Calculated properties

Compound & Symmetry & Case & Theory & Remark & Result & experimental value \\
\hline
BiSbTe$_3$ & Cm & - & PBE+D3(BJ) & - & V/N 32.6 Å³/atom & - \\
WSSe & - & two-dimensional crystal & RPBE & - & enthalpy of formation -0.34 eV/atom & - \\
Sb2Se3 & Pnma & - & PBEsol+D3(BJ) & doubtful & effective mass of electrons 0.17 m_0 & electron mass 2.2 m_e \\
molybdenum tungsten selenide (MoWSe$_4$) & P$\bar{3}$m1 & under uniaxial strain of -1.2% in the [11$\bar{2}$0] direction & PBE+D3(BJ) & - & mean transverse strain ε$_{trans}$ 0.210 % & - \\
bismuth ferrite & R3c & biaxially strained by +0.5% in the (0001) plane & PET-OMat-S (machine-learned potential) & not the ground state & energy relative to the unstrained structure 0.568 meV per atom; direction-averaged in-plane stress σ$_{ip}$ (positive for tension) 1.410 GPa & - \\
Pd$_3$AgSn intermetallic & R3m & - & GGA-PBE & - & V/N 18.0 Å³/atom & - \\
Nd3Mn11B4 & P6/mmm & - & GGA-PBE & - & V/N 13.5 Å³/atom & - \\
CuInO2 & Pna21 & at 8 GPa & GGA-PBE & - & V/N 12.8 Å³/atom & CuInO2 (R-3m) at ambient pressure: volume 13.60 Å³/atom (diffraction) \\
α-tin & - & - & r²SCAN & - & modulus of rigidity (Hill average) 25.47 GPa; Hill-averaged Young's modulus 63.95 GPa; elastic stiffness constant C$_{11}$ 67.55 GPa; elastic stiffness constant C$_{12}$ 31.59 GPa; elastic stiffness constant C$_{44}$ 32.17 GPa; isotropic Poisson ratio (VRH) 0.255 & C11 70 GPa (inelastic neutron scattering data), C12 29 GPa (diamond), C44 36.2 GPa (gray tin, 300 K); Sn (I41/amd): Young's modulus 55 GPa (298 K); Sn (tetragonal, I41/amd): shear modulus 18.4 GPa, Poisson's ratio 0.33 (298 K) \\
yttrium scandium indium nitride (YSc$_2$InN$_4$) & R$\bar{3}$m & under uniaxial strain of -1.2% in the [0001] direction & GGA-PBEsol & - & mean transverse strain ε$_{trans}$ 0.256 % & - \\
Sc2V2PtCu & P4/mmm & - & GGA-PBEsol & - & N(E) within ~0.2 eV of E$_F$ 0.935 states/eV per atom & - \\
anhydrite (calcium sulfate) & Cmcm & biaxially strained by -0.5% in the (100) plane & GGA-PBEsol & - & theoretical band gap 6.10 eV & - \\
IrSb3 & Im-3 & - & PET-MAD-S 1.6 (machine-learned potential) & - & V/N 25.3 Å³/atom & volume 24.73 Å³/atom (diffraction) \\
magnesium iron boride (MgFe$_3$B$_2$) & P6$_4$22 & - & GGA-PBE & - & maximum local spin moment 2.210 Bohr magnetons & - \\
barium zirconium lead oxide (Ba$_2$ZrPbO$_6$) & P4/mmm & - & SevenNet-l3i5+D3(BJ) (machine-learned potential) & - & V/N 15.6 Å³/atom & - \\
ScNbSi2 & Pmc21 & - & PET-OMAD-S (machine-learned potential) & - & V/N 16.0 Å³/atom & - \\
PtAg$_3$ intermetallic & Pnnm & - & vdW-DF-cx & doubtful: it includes the strain energy of another functional's geometry & enthalpy of formation 0.02 eV/atom & - \\
h-BN & P63/mmc & +2.25% shear strain between [11-20] and [1-100] & rev-vdW-DF2 & - & effective mass of electrons 0.52 m_0 & - \\
gallium nitride & R$\bar{3}$m & - & GGA-PBE & without LO-TO splitting & ω$_{max}$(Γ) 813 cm^-1 & GaN (F-43m): highest zone-centre phonon 552 cm⁻¹ \\
CuScO2 & P4/mmm & - & GGA-PBEsol & - & enthalpy of formation -1.88 eV/atom & - \\
GaTe & - & sheet, -1% biaxial strain in its plane & GGA-PBEsol & - & energy relative to the unstrained structure 1.981 meV per atom; average in-plane stress σ$_{2D}$ (+ tensile, − compressive) -0.801 N/m & - \\
TaWS4 & P-6m2 & - & GGA-PBE & - & N(E) within ~0.2 eV of E$_F$ 0.389 states/eV per atom & - \\
TaRuCo$_2$ intermetallic & P4/mmm & - & GGA-PBE & - & elastic stiffness constant C$_{13}$ 184.7 GPa; elastic stiffness constant C$_{33}$ 368.4 GPa; elastic stiffness constant C$_{44}$ 171.0 GPa; isotropically averaged Drude plasma energy 5.065 eV; ħω_p,ab 4.820 eV; free-carrier plasma energy in the c direction 5.522 eV & - \\
InGaS2 & P-6m2 & +4.5% biaxial strain in the (0001) plane, other dimensions held & PBE0@PBE & - & theoretical band gap 1.76 eV & - \\